Simulation summary

Formula; Symmetry; System; Theory; Remark; Volume per atom [Å3/atom]; measured
Sr2Hg2CTe; No. 174; -; MACE-MPA-0 (machine-learned potential); -; 27.0; -
PbGe; No. 119; -; GGA-PBEsol; -; 24.9; -
CrMoN2; No. 166; -; GGA-PBEsol; not the ground state; 9.2; -
iridium monosilicide; No. 221; pressurized to 1.5 GPa; MACE-MPA-0 (machine-learned potential); -; 13.2; IrSi (Pnma) at ambient pressure: volume 13.99 Å³/atom (diffraction)
PbSi3C2Ge2; No. 35; pressurized to 5 GPa; GFN1-xTB (tight binding); -; 16.6; -
Ba2BiTaO6; R-3; -; GGA-PBEsol; -; 15.9; -
ZrTi6N7; No. 12; (001) biaxial strain, ε = +1.5%; SevenNet-l3i5 (machine-learned potential); -; 10.2; -
Ru2Pt; P-62m; -; GGA-PBEsol; -; 13.9; -
ZrVSe4; Pc; -1.2% biaxial strain in the (001) plane; GGA-PBEsol; -; 20.9; -
CoNi4Si10; Immm; -3% biaxial strain in the (100) plane; GFN1-xTB (tight binding); -; 14.3; -
Mn2P2S3Se3; R3; +1% biaxial strain in the (0001) plane; r2SCAN+rVV10; -; 22.2; -
α-cristobalite silica; No. 92; (001) biaxial strain, ε = +0.75%; PET-OMAD-S (machine-learned potential); -; 15.1; unstrained SiO2 (P41212): volume 14.36 Å³/atom (301 K, diffraction)
CuGaSSe; No. 156; +0.75% uniaxial strain parallel to [0001]; GGA-PBEsol; -; 20.3; -
ordered Ge0.5Si0.5O2; No. 65; -; MACE-MPA-0 (machine-learned potential); -; 8.9; -
MgZn2O3; Imm2; -; GGA-PBEsol; -; 11.9; -
KNbSe2; No. 194; -; GGA-PBE; -; 23.3; volume 22.34 Å³/atom (diffraction)
HgSnSe2; No. 166; -; GGA-PBE; -; 25.9; -
AgCu2Sb; F-43m; -; PET-MAD-S 1.6 (machine-learned potential); -; 16.6; -
SnGeSi6O16; No. 5; -; PET-OMat-S (machine-learned potential); -; 16.0; -
Mo; Im-3m; -; r2SCAN+rVV10; -; 15.5; volume 15.58 Å³/atom (diffraction)
TiW2NbCo8; No. 160; -; r²SCAN; doubtful; 12.5; -
InGaSe2; P-6m2; -; r2SCAN+D3(BJ); -; 27.1; -
ordered Si0.1Ge0.9; No. 44; -; GFN1-xTB (tight binding); -; 24.1; -
Rb2KCrF6; Fm-3m; -; PET-OMat-S (machine-learned potential); -; 18.2; volume 17.14 Å³/atom (diffraction)